Computed values

zinc metasilicate (C2/m), -0.75% uniaxial strain along [010] | PET-OMat-S (machine-learned potential) | volume per atom: 9.8 Å³ per atom; vs experiment: unstrained ZnSiO3 (C2/c): volume = 11.05 Å³/atom (diffraction)
GaBAsSb (P3m1) | PET-OMAD-S (machine-learned potential) | formation energy from the elements: 0.23 eV/atom
bismuth scandium oxide (P3m1) | PBE | calculated E_g (direct): 1.400 eV
lead diselenite (P2_1/c) | HSE06 | calculated E_g (direct): 4.283 eV
GST-124, two-dimensional crystal | rev-vdW-DF2 (remark: doubtful) | VBM depth below vacuum: 4.77 eV
ordered Sn0.375Si0.625 (Cmm2) | PET-OMat-S (machine-learned potential) | polycrystalline shear modulus in the Voigt-Reuss-Hill approximation: 35.97 GPa | aggregate Young's modulus Y (VRH): 89.99 GPa | VRH Poisson's ratio: 0.251 | empirical-model Hv: 5.431 GPa | speed of sound (longitudinal, polycrystalline): 5.190 km/s | S-wave velocity of the polycrystalline material: 2.993 km/s
VC2 (P6/mmm), on the lattice of VB2 | r2SCAN | average DOS within approximately ±0.2 eV of the Fermi level: 0.736 states/eV per atom | spin polarisation near the Fermi level: 46.98 % | max. atomic spin moment m_s: 0.967 μB
VCu3KS4 (P-43m) | HSEsol | max. atomic spin moment m_s: 1.139 μB